{"formula": "SrB6", "sg": "Pm-3m", "xc": "PET-OMat-S (machine-learned potential)", "V/N [Å3/atom]": 10.5}
{"formula": "MnReS4", "sg": "P-1", "xc": "PBE+D3(BJ)", "V/N [Å3/atom]": 16.8}
{"formula": "MgTiCu2", "sg": "P4/mmm", "xc": "DFT-PBE", "V/N [Å3/atom]": 15.2}
{"formula": "AuHO2", "sg": "Pmn21", "xc": "DFT-PBE", "V/N [Å3/atom]": 10.4}
{"formula": "Ba2ZrPbO6", "sg": "P4/mmm", "xc": "PW91", "V/N [Å3/atom]": 15.8}
{"formula": "HfZrSiGeO8", "sg": "I-4m2", "xc": "SevenNet-l3i5 (machine-learned potential)", "V/N [Å3/atom]": 11.6}
{"formula": "AlGa3P2As2", "sg": "Pm", "xc": "DFT-PBEsol", "V/N [Å3/atom]": 21.4}
{"formula": "Sn3SiO8", "sg": "P2", "xc": "rigid-ion Morse (force field)", "V/N [Å3/atom]": 10.9}
{"formula": "Ga3AlP3Sb", "sg": "Cm", "xc": "MACE-MPA-0+D3(BJ) (machine-learned potential)", "V/N [Å3/atom]": 22.0}
{"formula": "MoW2GeSi5", "sg": "Cm", "xc": "DFT-PBEsol", "V/N [Å3/atom]": 13.6}
{"formula": "Ge3Si11C2", "sg": "Cm", "xc": "DFT-PBE", "V/N [Å3/atom]": 18.4}
{"formula": "CdI2-type manganese(II) iodide", "xc": "DFT (LDA)", "remark": "not the ground state", "V/N [Å3/atom]": 31.1}
{"formula": "diamond cubic silicon", "sg": "Fd-3m", "xc": "DFT-PBE", "V/N [Å3/atom]": 20.5, "experimental value": "volume 20.02 Å³/atom (298 K, diffraction)"}
{"formula": "spinel CdIn2O4", "sg": "Fd-3m", "xc": "DFT-r2SCAN", "V/N [Å3/atom]": 13.9, "experimental value": "volume 13.75 Å³/atom (diffraction)"}
{"formula": "TaW2Mo2", "sg": "Fmm2", "xc": "EAM (force field)", "V/N [Å3/atom]": 16.1}
{"formula": "YGaAlN3", "sg": "Cm", "xc": "DFT-PBE", "V/N [Å3/atom]": 13.1}
{"formula": "titanium dioxide", "sg": "Pnma", "xc": "DFT-PBEsol", "V/N [Å3/atom]": 16.5, "experimental value": "TiO2 (P42/mnm): volume 10.41 Å³/atom (diffraction)"}
{"formula": "Zn3S2Se", "sg": "Imm2", "xc": "Stillinger-Weber (force field)", "V/N [Å3/atom]": 21.0}
{"formula": "chalcopyrite copper indium diselenide", "sg": "I-42d", "xc": "DFT-PBEsol", "V/N [Å3/atom]": 24.1, "experimental value": "volume 24.29 Å³/atom (diffraction)"}
{"formula": "Mn2AlB2 MAB phase", "sg": "Cmmm", "xc": "MACE-MPA-0 (machine-learned potential)", "V/N [Å3/atom]": 9.0, "experimental value": "volume 9.35 Å³/atom (diffraction)"}
{"formula": "Sn3PbSe4", "sg": "Pm-3m", "xc": "DFT-PBEsol", "V/N [Å3/atom]": 26.6}
{"formula": "HfTiCN", "sg": "P3m1", "xc": "PET-OMAD-S (machine-learned potential)", "V/N [Å3/atom]": 10.8}
{"formula": "Ba3ZnP2S", "sg": "P4/mmm", "xc": "DFT-PBE", "V/N [Å3/atom]": 33.8}
{"formula": "Ti2N2O", "sg": "Cmc21", "xc": "MACE-MPA-0 (machine-learned potential)", "V/N [Å3/atom]": 16.9}
{"formula": "Mg2SiGeO6", "sg": "Cm", "xc": "DFT-PBEsol", "V/N [Å3/atom]": 10.5}
{"formula": "vanadyl arsenate", "sg": "P-1", "xc": "MACE-MPA-0+D3(BJ) (machine-learned potential)", "remark": "doubtful: it relaxed to a cell whose proportions differ from the given one's by over 8%", "V/N [Å3/atom]": 16.0, "experimental value": "VAsO5 (P21/c): volume 11.92 Å³/atom (298 K, diffraction)"}
{"formula": "Ga2Al3As2Sb3", "sg": "Cm", "xc": "DFT-PBE", "V/N [Å3/atom]": 27.4}
{"formula": "Sb2S3", "sg": "Pnma", "xc": "MACE-MPA-0+D3(BJ) (machine-learned potential)", "V/N [Å3/atom]": 24.0, "experimental value": "volume 24.25 Å³/atom (diffraction)"}
{"formula": "Ni3Al4", "sg": "C2/m", "xc": "DFT-PBE", "V/N [Å3/atom]": 14.5}
{"formula": "mixed-valence perovskite CsAuBr3", "xc": "DFT-PBE", "V/N [Å3/atom]": 37.2}
{"formula": "NaAuTe", "sg": "P63/mmc", "xc": "DFT-PBE", "V/N [Å3/atom]": 27.8, "experimental value": "volume 25.54 Å³/atom (diffraction)"}
{"formula": "CuAu-ordered Ga2SbAs", "sg": "P-4m2", "xc": "vdW-DF-cx", "V/N [Å3/atom]": 26.5}